Calculated properties

crystal & symmetry & system & functional & remark & ΔH$_{f}$ [eV per atom] & expt. \\
\hline
baddeleyite-type titanium dioxide & - & - & r²SCAN & doubtful: it includes the strain energy of another functional's geometry & -3.33 & TiO2 (P42/mnm): formation enthalpy -943.9 kJ/mol, or -3.261 eV/atom (298 K, CODATA review of thermochemical data) \\
MgGe$_{2}$SiO$_{5}$ & P3m1 & - & optB88-vdW & doubtful: it includes the strain energy of another functional's geometry & -1.69 & - \\
FeSr$_{3}$N$_{3}$ & P6$_{3}$/m & - & PET-OMat-S (machine-learned potential) & not the ground state & -0.68 & - \\
VTiNb$_{2}$O$_{8}$ & Cm & - & GGA-PBE & doubtful: it includes the strain energy of another functional's geometry & -2.64 & - \\
CrSeO$_{4}$ & C2/c & - & GGA-PBEsol & - & -0.91 & - \\
Pt$_{3}$GdSi & P4/nmm & - & PBE+U & - & -0.81 & - \\
CeAsO & P4/nmm & - & GGA-PBE & - & -2.12 & - \\
WAsBr & P$\bar{6}$m2 & - & rev-vdW-DF2 & - & 0.15 & - \\
InAlPAs & Pmm2 & - & r²SCAN & - & -0.52 & - \\
HfZr3W2N6 & P-3m1 & - & GGA-PBE & - & -0.95 & - \\
WTiLi$_{2}$O$_{6}$ & R3 & - & GGA-PBEsol & doubtful: it includes the strain energy of another functional's geometry & -2.53 & - \\
BGaAlP$_{3}$ & Imm2 & - & MACE-MPA-0 (machine-learned potential) & - & -0.27 & - \\
CoFeB$_{2}$ & I$\bar{4}$m2 & - & PET-OMat-S (machine-learned potential) & - & -0.37 & - \\
In$_{2}$Ga$_{2}$AsSb$_{3}$ & Pm & - & r²SCAN & - & -0.26 & - \\
Ba2SnTiO6 & P4/mmm & started as Pmm2 & DFT-LDA & doubtful: it includes the strain energy of another functional's geometry & -3.05 & - \\
CrPbBO$_{4}$ & Pnma & - & PBE+U & - & -2.34 & - \\
InBNAs & R3m & - & GGA-PBEsol & - & -0.13 & - \\
Sn$_{4}$LiNaO$_{6}$ & P$\bar{3}$m1 & - & GGA-PBE & - & -1.29 & - \\
Ni$_{3}$Co$_{4}$NbSi$_{4}$ & Pm & - & PET-OMat-S (machine-learned potential) & - & -0.42 & - \\
L10 PtCo & - & - & PET-OMat-S (machine-learned potential) & - & -0.09 & - \\
ordered ZnS$_{0.5}$Se$_{0.5}$ & P$\bar{4}$m2 & - & PET-MAD-S 1.6 (machine-learned potential) & - & -0.94 & - \\
SnTiPb$_{2}$O$_{6}$ & P4/mmm & - & SevenNet-l3i5+D3(BJ) (machine-learned potential) & - & -1.90 & - \\
CuW & P4/nmm & - & PET-MAD-S 1.6 (machine-learned potential) & - & 0.31 & - \\
ZnCd$_{2}$S$_{3}$ & Imm2 & - & GGA-PBEsol & doubtful: it includes the strain energy of another functional's geometry & -0.71 & - \\